* Hg2Zn3S4Se (R3m): PET-OMAD-S (machine-learned potential) volume 22.2 Å³/atom
* BiSeO (I4/mmm): DFT-HSE06 volume 20.5 Å³/atom
* titanium vanadium silicide (Ti2VSi3) (Amm2), at 12 GPa: DFT-HSE06 volume 12.9 Å³/atom
* ScTi5 intermetallic (P-62m): vdW-DF volume 18.8 Å³/atom
* Ca2MgAsSb (Cmc21): optPBE-vdW volume 28.3 Å³/atom
* ZrCd2 (Fddd): OFR2 volume 21.3 Å³/atom
* MgHf2Au3 intermetallic (P4/mmm), at 10 GPa: DFT-PBEsol volume 17.0 Å³/atom
* MgHg3S2Te2 (R3m), +1% biaxial strain in the (0001) plane: DFT-r2SCAN volume 30.5 Å³/atom
* MgYPdAu (F-43m): DFT (LDA) volume 18.6 Å³/atom
* Y3Zn2CdIn6 (C2/m), +1% uniaxial strain along [010]: DFT-PBEsol volume 22.3 Å³/atom
* ordered TaGe0.75Sn0.25 (R3m): DFT-r2SCAN volume 19.4 Å³/atom
* KAuF6 (potassium hexafluoroaurate) (R-3): vdW-DF-C09 volume 14.1 Å³/atom; vs expt.: KAuF6 (R-3m): volume 14.83 Å³/atom (diffraction)
* N2S3O (Cc), at 2 GPa: MACE-MPA-0+D3(BJ) (machine-learned potential) (remark: doubtful: it relaxed to a cell whose proportions differ from the given one's by over 8%) volume 16.8 Å³/atom
* palladium copper phosphide (PdCuP2) (P-3m1): DFT-HSE06 volume 15.0 Å³/atom
* L12 VNi3: r²SCAN+rVV10 volume 10.9 Å³/atom; vs expt.: VNi3 (I4/mmm): volume 11.14 Å³/atom (diffraction)
* ordered Cd0.6Mg0.4Te (R3m): DFT-PBEsol volume 33.8 Å³/atom
* magnesium tin selenide (MgSnSe2) (P-3m1): optB88-vdW volume 25.3 Å³/atom
* NaLi2AsBr6 (R-3): DFT-HSE06 volume 27.6 Å³/atom
* scandium nickel silicide (Sc2Ni2Si) (Immm), -2.25% biaxial strain in the (001) plane: HSE12s volume 14.9 Å³/atom
* ordered ZnS0.8Te0.2 (P3m1): DFT-r2SCAN volume 21.3 Å³/atom
* CaMg2PdPt intermetallic (Cmcm): PET-MAD-S 1.6 (machine-learned potential) volume 20.7 Å³/atom
* wolframite-type indium vanadate (P2/c), -1.5% biaxial strain in the (100) plane: PET-OMat-S (machine-learned potential) volume 11.3 Å³/atom; vs expt.: unstrained InVO4 (Cmcm): volume 13.53 Å³/atom (diffraction)
* body-centered cubic vanadium: HISS volume 12.9 Å³/atom; vs expt.: volume 13.94 Å³/atom (diffraction)
* TaCr7 intermetallic (I4/mmm): PET-OMat-S (machine-learned potential) volume 12.4 Å³/atom
* stannite-type Cu2HgSnSe4: DFT (LDA) volume 23.6 Å³/atom; vs expt.: volume 24.25 Å³/atom (diffraction)
* WPtAl (P4/nmm): PET-OMat-S (machine-learned potential) volume 15.5 Å³/atom
* nickel tin antimonide (NiSnSb) (R-3m): DFT-PBEsol volume 20.4 Å³/atom
* Ga2AlP2As (P-3m1), at 4.5 GPa: DFT-HSE06 volume 16.5 Å³/atom
* Pt2CuAl (Pmmm): DFT-PBEsol volume 13.6 Å³/atom
* NaTe (R3m): DFT-HSE06 volume 32.5 Å³/atom
* Ge4S2SeTe (Cm), at 0.5 GPa: DFT-PBEsol volume 21.5 Å³/atom
* AuAlS2 (P3m1): DFT (LDA) volume 17.4 Å³/atom